First-principles data

formula & space group & system & theory & remark & result & experimental value \\
\hline
NaLaTi2O6 (sodium lanthanum titanate) & Pmm2, no. 25 & pressure: 2.5 GPa & r2SCAN & doubtful & hole conductivity effective mass (directional harmonic mean) 1.375 m_e & - \\
TiB (titanium monoboride) & Pnma, no. 62 & - & PBE & - & density of states within about 0.2 eV of the Fermi energy 0.495 states/eV per atom & - \\
BiCuF4 & R-3m, no. 166 & - & r2SCAN & - & average volume per atom 14.0 Å3/atom & - \\
β-lithium antimonide & - & - & vdW-DF-C09 & - & average volume per atom 17.6 Å3/atom & volume 17.75 Å³/atom (diffraction) \\
ordered Mg0.5Zn0.5SnO3 & R3, no. 146 & - & PBE+D3(BJ) & - & formation energy -1.72 eV per atom & - \\
TaCo2 & Fd-3m & - & EAM (force field) & - & frequency of the lowest Γ-point optical mode (negative values denote imaginary frequencies) 62.95 cm-1 & - \\
1T-HfS2 & P-3m1 & -1% biaxial strain in the (0001) plane & HSE03 & - & computed minimum direct band gap 2.415 eV & - \\
Nb2W & Fmmm, no. 69 & in the WMo2 lattice & PBE & - & density of states within about 0.2 eV of the Fermi energy 0.698 states/eV per atom; Fermi-surface average of v_F 7.007 10⁵ m/s & - \\
MoTa & Cmmm, no. 65 & - & MACE-MPA-0 (machine-learned potential) & - & bulk modulus B_0 256 GPa & - \\
Ge (germanium) & I4/mmm, no. 139 & initial symmetry I4/mmm & PBEsol & - & average volume per atom 18.4 Å3/atom & Ge (Fd-3m): volume 22.63 Å³/atom (298 K, diffraction) \\
BaO & P63/mmc & - & PBE & - & energy relative to the rock-salt phase 7.09 meV per atom & - \\
Si6GeC5 & P31m & -3% uniaxial strain along [11-20] & PET-MAD-S 1.6+D3(BJ) (machine-learned potential) & - & average volume per atom 11.4 Å3/atom & - \\